Simulation summary

MoReSe8W2 in P3m1 by DFT (PBE) → density of states within about 0.4 eV of the Fermi level 0.251 states/eV per atom, spin polarisation near the Fermi level 14.87 %, largest spin moment on one atom 0.327 μB
indium fluoride in R-3c by PET-MAD-S 1.6+D3(BJ) (machine-learned potential) → volume 14.2 Å³/atom; vs lab value: volume = 15.19 Å³/atom (diffraction)
NbS4W, freestanding sheet, +1.5% biaxial strain in its plane by DFT (PBE) (remark: without LO-TO splitting) → highest zone-center phonon frequency 380 cm-1
alpha-cesium chloride in Pm-3m, +1.5% biaxial strain in the (001) plane by DFT (PBE) → energy relative to the unstrained cell 1.517 meV/atom, mean in-plane stress, positive in tension 0.518 GPa
WMoS2Te2 in P-6m2, at 4 GPa by PBE+D3(BJ) → volume 19.2 Å³/atom
Ba3HfSn2S9 in Cmmm by r2SCAN meta-GGA (remark: doubtful) → density of states within about 0.4 eV of the Fermi level 0.199 states/eV per atom
KMoS2 in P-1, +1% uniaxial strain along [100] by DFT (PBE) → energy relative to the unstrained cell 0.762 meV/atom, uniaxial stress, positive in tension 1.205 GPa
ordered ZnS0.4Se0.6 in I-4m2 by PET-OMat-S (machine-learned potential) → volume 22.2 Å³/atom
HgSn3 in P6_3/mmc by PBE+D3 (remark: doubtful: the k-mesh, or the interpolation on it, may be too coarse) → density of states within about 0.2 eV of the Fermi level 0.485 states/eV per atom
Hg4Ni in Im-3m, at 3 GPa by DFT (PBEsol) → volume 21.0 Å³/atom
ordered In0.75Ga0.25N in P3m1, +1% biaxial strain in the (0001) plane by CHGNet 0.3.0 (machine-learned potential) → energy relative to the unstrained cell 1.446 meV/atom, mean in-plane stress, positive in tension 1.580 GPa
CoNi2RuSi8 in Cm, +1.8% shear strain between [100] and [010] by DFT (PBE) → density of states within about 0.4 eV of the Fermi level 0.290 states/eV per atom, energy relative to the unstrained cell 0.587 meV/atom, shear stress 0.771 GPa
ordered SbOCl0.5Br0.5, freestanding sheet, +2.4% uniaxial strain in its plane, at right angles to a shortest lattice vector by DFT (PBEsol) → lattice constant a 3.715 Å, lattice constant b 7.687 Å, mean distance to the nearest neighbour 2.496 Å, height between the outermost atoms 5.532 Å, shortest distance from O to its first shell of neighbours 2.226 Å, longest distance from O to its first shell of neighbours 2.281 Å
Ga2InN3 in P-3m1 by DFT (PBE) → density 7.554 g/cm³, mean distance to the nearest neighbour 2.199 Å, lattice constant a 3.127 Å, lattice constant c 15.38 Å, mean distance from the Ga site to its 6 nearest neighbours 2.175 Å
NbZn2 in Fd-3m by DFT (PBE) → volume 15.2 Å³/atom; vs lab value: NbZn2 (P63/mmc): volume = 15.02 Å³/atom (diffraction)
Li2O4RhSc in P-3m1 by optB86b-vdW → volume 12.2 Å³/atom
ordered W0.5Mo0.5Se2 in P-6m2, +0.8% biaxial strain in the (0001) plane by PBE+D3(BJ) → lowest optical phonon at the zone centre (negative if imaginary) 27.80 cm⁻¹
tungsten ditelluride, freestanding sheet, +1.6% uniaxial strain in its plane, at right angles to a shortest lattice vector, other dimensions held by DFT (PBEsol) → electron affinity 3.66 eV
ScYO3 in R3c, -0.75% uniaxial strain along [0001] by PET-MAD-S 1.6 (machine-learned potential) → energy relative to the unstrained cell 0.343 meV/atom, uniaxial stress, positive in tension -1.167 GPa
CoLa2O4 in I4/mmm by DFT (PBEsol) → lattice constant a 3.767 Å, lattice constant c 12.66 Å, density 7.407 g/cm³, mean distance to the nearest neighbour 2.121 Å, shortest distance from Co to another atom 1.883 Å
breithauptite (NiSb) in P63/mmc, started as P63/mmc by TPSS → density of states within about 0.2 eV of the Fermi level 0.500 states/eV per atom, mean Fermi velocity 6.207 10⁵ m/s
CoFeNi2 in Cm by MACE-MPA-0 (machine-learned potential) (remark: without LO-TO splitting) → highest zone-center phonon frequency 254 cm-1
Rb2NaSbCl6 in Fm-3m, on the lattice of Rb2CuSbCl6 by HSEsol → calculated band gap 3.80 eV
cubic HfO2 in Fm-3m, at 9 GPa by DFT (PBEsol) → mean electron effective mass 0.79 m_e